| formula | space group | theory | atomic volume [A^3/atom] | experimental value |
|---|---|---|---|---|
| Ca3Al2Si3O12 | No. 230 | r²SCAN+rVV10 | 10 | volume 10.39 Å³/atom (293 K, diffraction) |
| Y3CBi | Pm-3m | r2SCAN | 24 | - |
| Pt2RhGe | No. 69 | r2SCAN | 15 | - |
| Ag2HgGeS4 | No. 7 | r2SCAN | 23 | - |
| Hf4Os5Al | No. 123 | r2SCAN | 16 | - |
| CoPt3O6 | Cmmm | r2SCAN | 11 | - |
| Ba3OsN3 | P63/m | r2SCAN | 23 | - |
| Sc2ZrN2 | No. 71 | r2SCAN | 14 | - |
| BaAlO(BO3) | Cccm | r2SCAN | 16 | - |
| ScIn3S6 | No. 146 | HSE06 | 22 | - |
| Ba2Pt | No. 166 | r2SCAN | 46 | - |
| InAl2N3 | Cmc21 | PBEsol | 12 | - |
| garnet-type Ca3In2Si3O12 | - | r²SCANh | 12 | volume 11.74 Å³/atom (diffraction) |
| Bi4TeS5 | No. 12 | r²SCAN+rVV10 | 30 | - |
| zinc-blende BeO | - | r2SCAN | 7 | BeO (P63mc): volume 6.90 Å³/atom (diffraction) |
| Ca2Ir3Al9 | No. 63 | r2SCAN | 17 | volume 16.87 Å³/atom (293 K, diffraction) |
| SrSb | No. 189 | r2SCAN | 38 | - |
| InAlN2 | Pmc21 | HSE06 | 13 | - |
| Sc3NS3 | No. 62 | HSE06 | 18 | - |
| Cu5Ge | No. 189 | r2SCAN | 12 | - |
| Ca2FeAlPO3 | No. 129 | r2SCAN | 13 | - |
| antifluorite K2O | Fm-3m | r2SCAN | 22 | volume 22.22 Å³/atom (diffraction) |
| Ag3PS4 | No. 31 | r2SCAN | 21 | volume 21.32 Å³/atom (diffraction) |
| MgPt2Zn4 | No. 136 | r2SCAN | 16 | - |